Ta2CuSnAs4 (I-42m, No. 121)
functional: r²SCAN
volume: 24.6 Å³/atom

α-eucryptite (LiAlSiO4) (R3, No. 146), start: r²SCAN
functional: GW (G0W0 from r²SCAN)
calculated band gap: 8.79 eV

YMnIr (Imma, No. 74)
functional: r²SCAN
largest atomic moment: 3.53 μB
magnetisation: 0.00 T
size of the spin polarisation at Fermi level: 0.0 %
lead of parallel spins over the best other order: -131 meV per magnetic atom

Tl2Ag2ZrSe4 (C2/m, No. 12)
functional: r²SCAN+rVV10
net moment: 0.00 μB/atom

BaMg2Sb2 (I4/mmm, No. 139), compare: structure
functional: DFT-LDA
volume in LDA: 28.76 Å³ per atom
formation energy in LDA: -0.787 eV per atom
observed: BaMg2Sb2 (P-3m1): volume 31.92 Å³/atom (diffraction)

MoO(OH) (Cmc2_1, No. 36)
functional: r²SCAN+U
largest atomic moment: 1.79 μB
magnetisation: 0.00 T

tungsten oxytetrabromide (I4, No. 79)
functional: GGA-PBE
net moment: 0.00 μB/atom

Pa3RhPt2P3 (P-6m2, No. 187)
functional: r²SCAN
energy of formation: -1.27 eV/atom